First-principles data

At the r2SCAN level, Heusler Co2MnGa [Fm-3m] shows a formation energy of -0.22 eV per atom. As measured, it has a formation enthalpy of -120 kJ/mol, or -0.312 eV/atom (powder, 298 K, high-temperature direct synthesis calorimetry).

At the r2SCAN level, hexagonal HfMoB₄ [P6/mmm] shows a formation energy of -0.67 eV per atom.

At the r²SCAN+U level, tetragonal BiFeO₃ shows a formation energy of -1.52 eV per atom.

At the r²SCAN+rVV10 level, cubic RaTe [Fm-3m] shows a formation energy of -1.99 eV per atom.